Calculations on monoclinic N3S4Br (P21/m, No. 11) with r2SCAN+rVV10 yield a volume of 23 Å³/atom.

With r2SCAN meta-GGA, we obtain for monoclinic RbLiFe2O4 (P21, No. 4) a volume of 15 Å³/atom.

Calculations on Sm2MgGe2 (P4/mbm) with DFT (PBE) yield a volume of 24 Å³/atom.

Calculations on cubic Sc4Os7As6 (Im-3m, No. 229) with r2SCAN meta-GGA yield a volume of 16 Å³/atom.

Calculations on orthorhombic CmBr3 (Cmcm, No. 63) with r2SCAN+rVV10 yield a volume of 29 Å³/atom.

Calculations on Na3La2YGe3 (Amm2) with r2SCAN meta-GGA yield a volume of 26 Å³/atom.

Calculations on tetragonal AgBrCl2 (P42/m, No. 84) (NM calculation) with DFT (PBE) yield a volume of 50 Å³/atom.

With r2SCAN+rVV10, we obtain for orthorhombic UNpO2F4 (Pmc21, No. 26) a volume of 12 Å³/atom.

With rev-vdW-DF2, we obtain for orthorhombic ScOBr (Pmmn, No. 59) a volume of 20 Å³/atom. In experiments on it, the volume is 20.36 Å³/atom (293 K, diffraction).

With r2SCAN+U, we obtain for Co2CrAsO6 (R3) a volume of 10 Å³/atom.

With r2SCAN+rVV10, we obtain for UO2Cl (Cmcm) a volume of 19 Å³/atom.

With r2SCAN meta-GGA, we obtain for ThCo2Be2 (I4/mmm) a volume of 14 Å³/atom.

With r2SCAN+rVV10, we obtain for wurtz-stannite AgCd2GaSe4 (Pmn21, No. 31) a volume of 26 Å³/atom.

With r2SCAN+rVV10, we obtain for hexagonal RbAu3S2 (P63/mmc, No. 194) a volume of 32 Å³/atom.

With r2SCAN+U, we obtain for rhombohedral Ba2La2CoTe2O12 (R-3, No. 148) a volume of 14 Å³/atom.

Calculations on orthorhombic SrIrIn4 (Fmmm, No. 69) (NM calculation) with r2SCAN meta-GGA yield a volume of 25 Å³/atom.

Calculations on Sr2Fe2O5 (Pmmm) with r2SCAN meta-GGA yield a volume of 13 Å³/atom. In the lab, Sr2Fe2O5 (Ima2) shows a volume of 13.57 Å³/atom (diffraction).

With DFT (PBE), we obtain for cubic Cs2NaEuCl6 (Fm-3m, No. 225) a volume of 33 Å³/atom.

With r2SCAN+rVV10, we obtain for cubic Na2SrC (Fm-3m, No. 225) a volume of 19 Å³/atom.

With r2SCAN+U, we obtain for orthorhombic CoMnFe2O6 (Ibca, No. 73) a volume of 10 Å³/atom.

With r2SCAN meta-GGA, we obtain for hexagonal BaCuH3 (P63mc, No. 186) a volume of 14 Å³/atom.

Calculations on tetragonal CsLiInCl5 (P4/nmm, No. 129) with r2SCAN+rVV10 yield a volume of 25 Å³/atom.

With r2SCAN+U, we obtain for triclinic Co2(PO4)F (P-1, No. 2) a volume of 12 Å³/atom.

Calculations on cubic Li3RuO4 (I-43m, No. 217) with r2SCAN meta-GGA yield a volume of 9 Å³/atom. In the lab, Li3RuO4 (P2/c) shows a volume of 8.96 Å³/atom (293 K, diffraction).

Calculations on hexagonal YRhP (P63/mmc, No. 194) with DFT (PBE) yield a volume of 19 Å³/atom.

Calculations on trigonal CuScTe2 (P3m1, No. 156) with r2SCAN+rVV10 yield a volume of 26 Å³/atom.

Calculations on NaCo2In9 (P6/mmm) with r2SCAN meta-GGA yield a volume of 23 Å³/atom.

With r2SCAN+rVV10, we obtain for orthorhombic CuCl (Pnnm, No. 58) a volume of 19 Å³/atom. Measurements on CuCl (P63mc) find a volume of 21.25 Å³/atom (diffraction).

Calculations on NaSr2LaSe4 (I4/mmm) with r2SCAN meta-GGA yield a volume of 30 Å³/atom.

Calculations on tetragonal KInS2 (I4/mcm, No. 140) with HSEsol yield a volume of 25 Å³/atom. Experimentally, KInS2 (C2/c) has a volume of 27.91 Å³/atom (diffraction).

Calculations on Ga2HfO4 (P2/m) with r2SCAN meta-GGA yield a volume of 14 Å³/atom.

With r2SCAN meta-GGA, we obtain for NaLaSnS4 (P4122) a volume of 27 Å³/atom.